Calculations on ordered Sn0.75Ge0.25O [Cm, monoclinic] (at 2 gigapascals) with rVV10 (remark: doubtful) yield a unit-cell edge length b of 4.676 Å and a minimum first-shell distance around Ge of 1.960 Å.
In the lab, Ga (Cmce) shows a = 4.521, b = 7.662, c = 4.527 Å (293 K, on the paper's own axes). With DFT-PBEsol, we obtain for Ga [Cmce] (+0.5% biaxial strain in the (100) plane) a unit-cell edge length b of 7.670 Å and a c of 4.499 Å.
With DFT-PBEsol, we obtain for copper scandium fluoride (CuScF4) [Cmmm, orthorhombic] (at 1 gigapascals) (remark: doubtful) a unit-cell edge length b of 7.220 Å.
Calculations on CdHg2Se3 [C2] with DFT-PBEsol (remark: doubtful) yield a unit-cell edge length b of 4.315 Å.
In the lab, Fe3Se4 (C2/m) shows b = 3.532 Å (powder, diffraction, on the paper's own axes). In the lab, Fe3Se4 (monoclinic, pseudo NiAs type, C2/m) shows a density of 6.52 g/cm³ (powder, 293 K, X-ray density from cell, neutron diffraction). With DFT-PBEsol, we obtain for triiron tetraselenide (Fe3Se4) [C2/m, monoclinic] (FM spin arrangement) a unit-cell edge length b of 3.431 Å, a c of 5.920 Å, a mass per unit volume of 7.525 g/cc, a mean nearest-neighbor separation of 2.345 Å and a conventional unit cell angle β of 117.0 degrees.
With DFT-PBE, we obtain for ordered Mg0.8Hg0.2Te [Imm2, orthorhombic] (remark: doubtful) a unit-cell edge length b of 23.10 Å.
Experiment gives ReCl4 (P2/c) a = 6.362, b = 6.273, c = 12.165 Å (X-ray diffraction, on the paper's own axes). Calculations on β-rhenium tetrachloride (+2% strain applied along the [001] axis) with PBE+D3(BJ) (remark: doubtful) yield a unit-cell edge length b of 6.493 Å.
Calculations on Zn3GeO4 [Cm] (at 2 GPa) with DFT-PBEsol yield a unit-cell edge length b of 5.394 Å, a c of 6.834 Å, a mass per unit volume of 5.554 g/cc and a relative volume change of -2.281 %.
With PBE+D3(BJ), we obtain for AuCuO4 [Amm2] (at 2 GPa) (remark: doubtful) a unit-cell edge length b of 2.992 Å, a mean nearest-neighbor separation of 1.977 Å, a minimum first-shell distance around Au of 2.027 Å and a longest Au–X distance (X = first-shell neighbor) of 2.029 Å.
With DFT (r2SCAN), we obtain for ordered GeS0.5Te0.5 [Cm, monoclinic] (-2% (001) biaxial strain) a unit-cell edge length b of 3.922 Å, a c of 13.53 Å, a mass per unit volume of 5.226 g/cc, a mean nearest-neighbor separation of 2.591 Å, a minimum first-shell distance around Te of 2.774 Å and a longest Te–X distance (X = first-shell neighbor) of 3.244 Å.
With PBE+D3(BJ), we obtain for lead cadmium oxide (PbCdO2) [Pmma, orthorhombic] a unit-cell edge length b of 4.918 Å, a mass per unit volume of 9.290 g/cc and a mean nearest-neighbor separation of 2.343 Å.
Calculations on KNaH2S2 [Pm] (-1% biaxial strain in the (001) plane) with DFT-PBE yield a unit-cell edge length b of 4.900 Å, a c of 6.361 Å, a mass per unit volume of 1.658 g/cc, a mean nearest-neighbor separation of 1.860 Å, a minimum first-shell distance around H of 1.355 Å and a longest H–X distance (X = first-shell neighbor) of 1.356 Å.